monoclinic Cu2HgSiSe2S2(001) in No. 5
functional: r²SCAN
surface formation energy: 0.39 J/m²

rhombohedral NdRhCl (neodymium rhodium chloride) in No. 166
functional: rev-vdW-DF2
remark: 4f moments left out
magnetization M: 0.00 Bohr magnetons per atom

rhombohedral Ba3Nb2O8 (barium niobium oxide) in No. 148
functional: r²SCAN
calculated density: 5.31 g cm⁻³
formation energy with respect to competing phases: 24 meV per atom
energy of cohesion: 6.37 eV atom⁻¹

monoclinic Sn7Ge16WO48 in No. 5
functional: r²SCAN
remark: the magnetic order is undecided
site magnetic moment (max.): 0.80 μB
magnetisation μ0M: 0.02 T
energy of the lowest non-ferromagnetic order relative to the ferromagnetic state: 0.0 meV per magnetic atom

orthorhombic Ag2SbSe3(010) in No. 62
functional: r²SCAN
remark: on (010), next to Ag and Se
dissociative adsorption barrier of gas-phase H2 (r2SCAN): 1.026 eV
r2SCAN TS energy for H2 dissociation relative to the gas-phase molecule and clean surface: 1.03 eV

hexagonal Tm-Zr compound TmZr5 in No. 189
functional: r²SCAN
cell volume per atom: 24.3 Å3/atom

tetragonal Na-Zn compound NaZn11 in No. 141
functional: r²SCAN
minimum anti-site pair energy: 1.98 eV

Ca4Al15 in R-3m
functional: r²SCAN
formation enthalpy: -0.12 eV atom⁻¹

monoclinic Ca-Al compound Ca13Al14(11-2) in No. 12
functional: r²SCAN
surface formation energy: 0.82 J/m²

monoclinic Zr-V-Fe-Co compound Zr2V2FeCo in No. 11
functional: r²SCAN
⟨γ⟩_Wulff: 2.223 J/m²
flatness of the Wulff construction: 1.02
elongation ratio of the Wulff shape: 1.01
sphericity (Wulff construction): 0.96
formation energy of a 5 nm nanoparticle: 0.146 eV atom⁻¹

monoclinic Co(SCN)2 (cobaltous thiocyanate) in No. 12, (001) facet
functional: the study of adsorption in HSE06 (starting from r2SCAN+rVV10's structures)
adsorption energy E_ads of CO calculated with the HSE06 hybrid functional: 0.00 eV

cubic Ba2FeNbO6 (barium ferroniobate) in No. 225
functional: r²SCAN
formation enthalpy: -2.85 eV atom⁻¹

trigonal Ge3SiO8 in No. 154, Cu interstitial
functional: the study of a defect (r2SCAN, against HSE06's band edges, with one trapped carrier's self-interaction removed)
E_form (mid-gap Fermi level, growth conditions favoring the defect): 0.78 eV
ΔEf of the interstitial (EF at mid-gap, μ of the pure element): 0.78 eV

PbZrO4 in I41/a
functional: r²SCAN
calculated density: 8.24 g cm⁻³
formation energy with respect to competing phases: 47 meV per atom
energy of cohesion: 5.62 eV atom⁻¹

tetragonal Zr-Co-Ag compound Zr4CoAg(103) in No. 123
functional: r²SCAN
E_vac − EF: 3.82 eV

V2GaC in P63/mmc, (10-10) surface
functional: r²SCAN
surface formation energy: 2.09 J/m²

Nb5W3 in R3m, (11-20) surface
functional: the study of adsorption in HSE06 (starting from r2SCAN's structures)
HSE06 adsorption energy of N: -2.71 eV
HSE06 adsorption energy of O: -2.35 eV
nitrogen adsorption energy minus oxygen adsorption energy with the HSE06 hybrid functional: -0.364 eV

niobium gallium carbide MAX phase, isolated Co impurity
functional: r²SCAN
solution energy of Co relative to its pure element: 0.96 eV
cobalt solution energy E_sol at saturation: 1.16 eV
ΔV per Co atom: 0.6 Å³

cubic BaFeO3
functional: r²SCAN
B0: 162 GPa
experiment: bulk modulus = 120 GPa (powder X-ray diffraction in a diamond-anvil cell to 50 GPa)

TiOF in P21/c
functional: r²SCAN
B0: 150 GPa

Hf2Mn3Ge in P63/mmc, (21-30) surface
functional: r²SCAN
surface formation energy: 1.94 J/m²

triclinic CuNi9O10 (copper nickel oxide) in No. 2, (2-21) facet
functional: r²SCAN
r2SCAN-calculated hydrogen adsorption energy ΔE_H: 0.21 eV

alpha-Ta2C in P-3m1
functional: LDA
B0: 282 GPa

hexagonal Nb2AlB6 (niobium aluminum boride) in No. 191
functional: r2SCAN+rVV10
B0: 249 GPa